Simulation summary

SrCdBiF (strontium cadmium bismuth fluoride) (P4/nmm, no. 129), -2% [110] uniaxial strain by DFT-r2SCAN (remark: without LO-TO splitting) → ω_max(Γ) 231 cm-1
Pb4HgSe2Te3 (R3m, no. 160) by DFT (LDA) (remark: without LO-TO splitting) → ω_max(Γ) 135 cm-1
Hf2ZrTi3N6 (hafnium zirconium titanium nitride) (C2/m, no. 12), at p = 6 GPa by PET-OMat-S (machine-learned potential) (remark: without LO-TO splitting) → ω_max(Γ) 568 cm-1
Cd2Si2PSbAs2 (C2), +2% uniaxial strain along [010], other dimensions held by PET-MAD-S 1.6 (machine-learned potential) (remark: without LO-TO splitting) → ω_max(Γ) 429 cm-1
Mo6As5P (P-62m, no. 189) by DFT-HSE06 (remark: without LO-TO splitting) → ω_max(Γ) 376 cm-1
SnSi2Ge2 (Cm, no. 8) by PET-OMAD-S (machine-learned potential) (remark: without LO-TO splitting) → ω_max(Γ) 387 cm-1
WAlO4 (tungsten aluminum oxide) (C2/m, no. 12) by DFT-HSE06 (remark: without LO-TO splitting) → ω_max(Γ) 909 cm-1
InGaAl4N3P3 (Cm, no. 8), +3% [100] uniaxial strain by DFT-r2SCAN (remark: without LO-TO splitting) → ω_max(Γ) 691 cm-1
geikielite (MgTiO3) (R-3, no. 148), +3% biaxial strain parallel to (11-20), zero out-of-plane strain by DFT-PBEsol (remark: without LO-TO splitting) → ω_max(Γ) 672 cm-1; vs measured: unstrained MgTiO3 (R-3): highest zone-centre phonon = 714 cm⁻¹ (powder, 293 K, Raman spectroscopy)
In2Ga4AlN7 (indium gallium aluminum nitride) (Imm2, no. 44) by PET-OMAD-S+D3(BJ) (machine-learned potential) (remark: without LO-TO splitting) → ω_max(Γ) 721 cm-1
Na3TeF (Pm-3m), -0.8% biaxial strain in the (001) plane by HSE12+SOC (remark: without LO-TO splitting) → ω_max(Γ) 246 cm-1
In3AlP2Sb2 (P3m1, no. 156), at the lattice parameters of Ga3AlP2Sb2 by MACE-MPA-0 (machine-learned potential) (remark: without LO-TO splitting) → ω_max(Γ) 467 cm-1
SrZrRhAl (F-43m) by DFT-PBEsol (remark: without LO-TO splitting) → ω_max(Γ) 260 cm-1
intermetallic Ta2Al (P6_3/mmc, no. 194) by DFT-r2SCAN (remark: without LO-TO splitting) → ω_max(Γ) 363 cm-1
Nb4ZrS9Te (P3m1) by HSE06+D3(BJ) (remark: without LO-TO splitting) → ω_max(Γ) 426 cm-1
MgHf3N4 (Pm-3m) by PET-OMAD-S (machine-learned potential) (remark: without LO-TO splitting) → ω_max(Γ) 538 cm-1
L12 Fe3Pt (Pm-3m, no. 221) by MACE-MPA-0 (machine-learned potential) (remark: without LO-TO splitting) → ω_max(Γ) 211 cm-1
MoSi2-type Ti2Pd (I4/mmm, no. 139), (100) plane strained biaxially by -3% by DFT-HSE06 (remark: without LO-TO splitting) → ω_max(Γ) 335 cm-1
Mg2Al2O5 (magnesium aluminum oxide) (Ima2, no. 46) by DFT-PBEsol (remark: without LO-TO splitting) → ω_max(Γ) 816 cm-1
intermetallic Nb5Fe (P4/mmm, no. 123), (001) plane strained biaxially by +1.6% by DFT-PBEsol (remark: without LO-TO splitting) → ω_max(Γ) 235 cm-1
Ga3AlPAs3 (P3m1, no. 156), (0001) plane strained biaxially by +1% by GFN1-xTB (tight binding) (remark: without LO-TO splitting) → ω_max(Γ) 335 cm-1
MgMoN2 (magnesium molybdenum nitride) (P6_3/mmc, no. 194), +4.5% biaxial strain parallel to (10-10), zero out-of-plane strain by DFT-HSE06 (remark: without LO-TO splitting) → ω_max(Γ) 745 cm-1
Zr2CdN (zirconium cadmium nitride) (Cmcm, no. 63) by DFT-PBEsol (remark: without LO-TO splitting) → ω_max(Γ) 540 cm-1
Rb2CaThO4 (rubidium calcium thorium oxide) (P2/m, no. 10), (010) plane strained biaxially by +2.4% by DFT-r2SCAN (remark: without LO-TO splitting) → ω_max(Γ) 515 cm-1